Calculated properties

Compound  Space group  Case  Functional  Remark  Result  experiment
BaPdRhGe2  C2, #5  -  GGA-PBEsol  -  calculated bandgap 0.00 eV  -
Cr3GaTiSe8  R3m, #160  uud state  GGA-PBEsol  -  mean distance to the closest neighbouring atom 2.431 angstrom  -
SrAu2Se2  C2/c  -  WC  -  effective mass of electrons 0.28 m0  -
IrCoAl2  P4/mmm  -  GGA-PBEsol  -  net magnetization 0.04 Bohr magnetons per atom  -
NpCl3  P63/m, #176  -  r²SCAN  -  V/N 25.6 Å3/atom  volume 25.36 Å³/atom (diffraction)
C5H5N3Te  P-1, #2  -  HSE06+D3  -  V/N 12.6 Å3/atom  -
Sr2VO3  C2/m  -  PET-OMat-S (machine-learned potential)  -  compression modulus 101 GPa  -
Mn7Ge  Fm-3m, #225  -  r²SCAN  -  DOS within ~0.2 eV of EF 0.973 states/eV per atom; spin polarization around the Fermi energy -61.73 %; largest single-site spin moment (m_max) 3.780 Bohr magnetons  -
9R-BaGeO3  -  -  rigid-ion Morse (force field)  -  lowest Γ-point phonon frequency excluding acoustic modes (imaginary reported as negative) 86.43 cm⁻¹  -
Ti2Ta5  I4/mmm, #139  -3.6% (100) biaxial strain, out-of-plane dimension fixed  EAM (force field)  -  strain energy Es 52.25 meV atom⁻¹; mean in-plane stress (negative in compression) -13.91 GPa  -
double perovskite Cs2NaInBr6  -  -  PET-MAD-S 1.6+D3(BJ) (machine-learned potential)  -  modulus of rigidity (Hill average) 12.03 GPa; modulus of elasticity (Hill average) 30.17 GPa; elastic stiffness coefficient c11 41.18 GPa; elastic stiffness coefficient c12 10.02 GPa; elastic stiffness coefficient c44 10.11 GPa; Poisson's ratio (Voigt–Reuss–Hill average) 0.254  -
KRb3Li4Te4  I4mm, #107  -  HSE  -  calculated bandgap 3.11 eV  -
AgGa6Sn  Cmmm, #65  Cmmm-type ordering  BEEF-vdW  -  DOS within ~0.4 eV of EF 0.374 states/eV per atom  -
Ta3PdNi2  P4/mmm, #123  -  MACE-MPA-0 (machine-learned potential)  -  compression modulus 199 GPa  -
ScZr2As  Cmcm  -  GGA-PBEsol  -  DOS within ~0.2 eV of EF 0.961 states/eV per atom; modulus of rigidity (Hill average) 49.66 GPa; modulus of elasticity (Hill average) 128.6 GPa; Poisson's ratio (Voigt–Reuss–Hill average) 0.294; longitudinal wave speed cL in a polycrystal 5.248 km/s; polycrystalline transverse sound velocity 2.834 km/s  -
Ga7As6Sb  R3m, #160  (0001) plane strained biaxially by +2%  HSE  -  calculated bandgap 0.37 eV  -
In5AlSb6  P3m1, #156  -  DFT-LDA  -  calculated bandgap 0.00 eV  -
C4H3BrN2  P21/c, #14  at 3 GPa  r²SCAN+D4  -  effective mass of electrons 2.99 m0  -
Y6Ga2O  Fm-3m  -  r²SCAN  -  Poisson's ratio (Voigt–Reuss–Hill average) 0.286; longitudinal wave speed cL in a polycrystal 4.540 km/s; polycrystalline transverse sound velocity 2.485 km/s; θD from the mean sound velocity 287.1 K  -
C2F3N  Cmc21, #36  at 3 GPa  DFT-LDA  -  effective mass of electrons 2.34 m0  -
PuTl3  Pm-3m  -  DFT-LDA  -  compression modulus 66 GPa  -
Mo4ReS6Te4  R3m, #160  at 2 GPa  rev-vdW-DF2  -  DOS within ~0.4 eV of EF 0.283 states/eV per atom  -
Rh5RuAl6  Cmmm  -  optB86b-vdW  doubtful: it includes the strain energy of another functional's geometry  heat of formation -1.03 eV/atom  -
Au2GaSb2  Cmc21, #36  -  GGA-PBEsol  -  V/N 23.4 Å3/atom  -
Sn4C2AsSe  P-6m2, #187  -  vdW-DF3-opt1  doubtful: it includes the strain energy of another functional's geometry  heat of formation 0.56 eV/atom  -
TiCoAl  P-62m, #189  -  GGA-PBEsol  -  a-axis length 6.888 angstrom; unit cell dimension c 2.920 angstrom; volumetric mass density 5.553 g/cc; mean distance to the closest neighbouring atom 2.479 angstrom  -
Mg3ZnSe2Te2  Pmm2, #25  -  r²SCAN  -  effective mass of electrons 0.21 m0  -
Sc2Se2S  R3m, #160  -  rev-vdW-DF2  -  harmonic mean of the directional hole effective masses 0.506 m0; modulus of rigidity (Hill average) 21.37 GPa; modulus of elasticity (Hill average) 53.68 GPa; elastic stiffness coefficient c11 105.5 GPa; elastic stiffness coefficient c12 26.84 GPa  -
VMoNi8  P4/m, #83  +0.8% uniaxial strain parallel to [100]  r²SCAN  -  DOS within ~0.2 eV of EF 1.107 states/eV per atom; strain energy Es 0.350 meV atom⁻¹; σ_uniaxial (tensile > 0) 1.428 GPa  -
BaIn2O4  R-3m, #166  -  HSE06+D3  -  elastic stiffness coefficient c44 39.64 GPa; Poisson's ratio (Voigt–Reuss–Hill average) 0.362  -
ZnSbP  P3m1, #156  -  HSE12  -  V/N 20.1 Å3/atom  -
Ti2Co7  Fmmm, #69  -  EAM (force field)  without LO-TO splitting  top zone-centre optical mode 430 cm⁻¹  -